Task: estimate the r2SCAN result for HfMn3Zr2 (No. 164) (spin polarization neglected).
Answer: lattice parameter a 4.474 Å, c-axis length 10.94 Å, D_calc 9.211 g cm⁻³ and mean nearest-neighbour distance 2.723 Å

Q: What does r2SCAN give for ordered K0.5Rb1.5NaIrBr6 (No. 8)?
A: The lattice parameter a is 18.91 Å, the length of lattice vector b is 7.414 Å, the c-axis length is 12.84 Å, the D_calc is 4.227 g cm⁻³, the mean nearest-neighbour distance is 2.750 Å and the conventional unit-cell parameter β is 132.7 °.

Q: What does PBEsol give for CaCl4I2RbV (No. 5) (in the ferromagnetic phase)?
A: The lattice parameter a is 7.073 Å, the length of lattice vector b is 11.52 Å, the c-axis length is 7.392 Å, the D_calc is 3.184 g cm⁻³, the mean nearest-neighbour distance is 2.588 Å and the conventional unit-cell parameter β is 97.67 °.

In the lab, PTeU (I4/mmm) shows a = 4.1, c = 17.026 Å (powder, X-ray diffraction).
Task: estimate the PBEsol result for PTeU (No. 139).
Answer: lattice parameter a 4.014 Å, c-axis length 16.50 Å, D_calc 9.909 g cm⁻³ and mean nearest-neighbour distance 2.838 Å